Computed values

1. MgTe (R-3m), -2% uniaxial deformation along [11-20]: rVV10 lowest optical-branch frequency at the BZ center (negative for an imaginary mode) 58.58 cm^-1
2. Al2InSc2N5 (R3m): SevenNet-0+D3(BJ) (machine-learned potential) lowest optical-branch frequency at the BZ center (negative for an imaginary mode) 103.6 cm^-1
3. NbGe2 (Fddd): HSE06 lowest optical-branch frequency at the BZ center (negative for an imaginary mode) 103.9 cm^-1
4. Sb2S2Te (R-3m): rev-vdW-DF2 lowest optical-branch frequency at the BZ center (negative for an imaginary mode) 40.46 cm^-1
5. Na2TiCrS4 (P2/m): r2SCAN lowest optical-branch frequency at the BZ center (negative for an imaginary mode) 124.2 cm^-1
6. ScGaLi2O4 (I-4): PBEsol lowest optical-branch frequency at the BZ center (negative for an imaginary mode) 203.7 cm^-1
7. AgPdSc (I4mm): PET-OMat-S (machine-learned potential) lowest optical-branch frequency at the BZ center (negative for an imaginary mode) 114.2 cm^-1
8. Ru2LaGeAs (I4mm): PET-OMat-S (machine-learned potential) lowest optical-branch frequency at the BZ center (negative for an imaginary mode) 100.6 cm^-1
9. magnesite (MgCO3) (R-3c), -1.5% uniaxial strain along [1-100]: r2SCAN lowest optical-branch frequency at the BZ center (negative for an imaginary mode) 221.6 cm^-1, average κ_L at 300 K 19.11 W/(m·K), lattice thermal conductivity κ_⊥ (normal to c) at 300 K 19.23 W/(m·K), c-axis lattice thermal conductivity at 300 K 18.88 W/(m·K), lattice thermal conductivity (κ_xx + κ_yy + κ_zz)/3 at 300 K with one isotope per element 19.60 W/(m·K) [observed: unstrained MgCO3 (magnesite, R-3c): thermal conductivity = 5.83 W/(m K) (polycrystal, 298 K, average over crystal orientations), thermal conductivity = 5.84 W/(m K) (293 K)]
10. NbTi2Si2 (P4/mbm): PBEsol lowest optical-branch frequency at the BZ center (negative for an imaginary mode) 119.0 cm^-1
11. SiO2 (Cc): r2SCAN lowest optical-branch frequency at the BZ center (negative for an imaginary mode) 42.13 cm^-1, mean electronic dielectric constant ε_∞ 2.139, polarization-averaged long-wavelength refractive index 1.463 [observed: refractive index = 1.47 (tridymite, at 589 nm, average over directions); SiO2 (phase not stated): electronic permittivity = 2.3 (from n squared)]
12. Ga2SbSe4 (I4/m), constrained to the Ga2SbS4 lattice: HSE06 lowest optical-branch frequency at the BZ center (negative for an imaginary mode) -43.79 cm^-1
13. Ag2GeSe2Te (Cmc2_1): r2SCAN lowest optical-branch frequency at the BZ center (negative for an imaginary mode) 23.05 cm^-1, average κ_L at 300 K 0.433 W/(m·K), lattice thermal conductivity (κ_xx + κ_yy + κ_zz)/3 at 300 K with one isotope per element 0.434 W/(m·K)
14. Pt3SrSi2 (P6/mmm): HSE06 lowest optical-branch frequency at the BZ center (negative for an imaginary mode) -65.05 cm^-1
15. RbLaIn2Cl6 (R3): SevenNet-l3i5 (machine-learned potential) lowest optical-branch frequency at the BZ center (negative for an imaginary mode) 19.40 cm^-1
16. CrW2 (C2/m): r2SCAN lowest optical-branch frequency at the BZ center (negative for an imaginary mode) 124.6 cm^-1
17. B2NP (P3m1): PET-OMAD-S (machine-learned potential) lowest optical-branch frequency at the BZ center (negative for an imaginary mode) 266.5 cm^-1
18. Ge6SSeTe4 (P3m1), -2% biaxial strain in the (0001) plane: rVV10 lowest optical-branch frequency at the BZ center (negative for an imaginary mode) 29.03 cm^-1
19. ordered W0.75Mo0.25Se2 (P-6m2), constrained to the W3MoS8 lattice: r²SCAN+rVV10 lowest optical-branch frequency at the BZ center (negative for an imaginary mode) 25.89 cm^-1
20. layered CoLiO2 (R-3m), +3.6% uniaxial deformation along [1-100]: r2SCAN lowest optical-branch frequency at the BZ center (negative for an imaginary mode) 199.1 cm^-1, average κ_L at 300 K 24.72 W/(m·K), lattice thermal conductivity κ_⊥ (normal to c) at 300 K 33.56 W/(m·K), c-axis lattice thermal conductivity at 300 K 7.038 W/(m·K), lattice thermal conductivity (κ_xx + κ_yy + κ_zz)/3 at 300 K with one isotope per element 25.21 W/(m·K) [observed: unstrained CoLiO2 (R-3m): thermal conductivity = 4 W/(m K) (polycrystal, 280 K, steady-state)]
21. Ni2Pt (Cmcm): PBEsol lowest optical-branch frequency at the BZ center (negative for an imaginary mode) 110.8 cm^-1
22. LiAgB2Te4 (I-4): MACE-MPA-0 (machine-learned potential) (remark: doubtful: it relaxed to a cell whose proportions differ from the given one's by over 8%) lowest optical-branch frequency at the BZ center (negative for an imaginary mode) 33.00 cm^-1
23. Hg2CdMgTe4 (I-42m): PBEsol lowest optical-branch frequency at the BZ center (negative for an imaginary mode) 23.86 cm^-1
24. CsRbHg2Bi2 (P4mm): PBEsol lowest optical-branch frequency at the BZ center (negative for an imaginary mode) 32.68 cm^-1